Calculated properties

PBEsol run on tetragonal silicon(IV) oxide (SiO2) (I-4), (110) surface plane, 12.5-Å-thick slab finished: calculated band gap Eg = 3.6 eV; vs expt.: bulk SiO2 (phase not stated): band gap 9.0 eV (indirect)
PBE+D3(BJ) run on trigonal CdS3Si (P3m1) (remark: without LO-TO splitting) finished: top zone-centre optical mode = 478 1/cm
HSE06 run on monoclinic ordered Hf0.5Zr0.5Sn2S4Se2 (Cm) finished: calculated band gap Eg = 1.3 eV
r2SCAN run on 6H-ZnS (P63mc) finished: cell length a = 3.805 angstrom, cell parameter along the c axis = 18.69 angstrom; vs expt.: a = 3.821, c = 18.73 Å (6H)
LDA run on hexagonal indium(II) sulfide (InS) (P6_3/mmc), sheet, 4 monolayers finished: calculated minimum direct band gap = 0.883 eV; vs expt.: bulk InS (β, orthorhombic): smallest direct gap 2.58 eV
rev-vdW-DF2 run on trigonal GaGe2SbTe5 (P3m1), neutral Ge_Te (next to 3 Sb), supercell size: 36 atoms finished: average displacement of first-nearest-neighbor atoms away from the defect site = -0.280 angstrom, largest displacement of a host atom = 0.302 angstrom
HSE06@PBE run on monoclinic ordered W0.5Mo0.5SSe (Cm), sheet, 1L nanosheet finished: calculated band gap Eg = 2.3 eV; vs expt.: W0.5Mo0.5SSe (alloy, P63/mmc): optical gap 1.74 eV (nanostructure, UV-Vis absorbance)
PET-OMAD-S+D3(BJ) (machine-learned potential) run on Al3InAsSb3 (R3m) finished: E_f = -0.1 eV per atom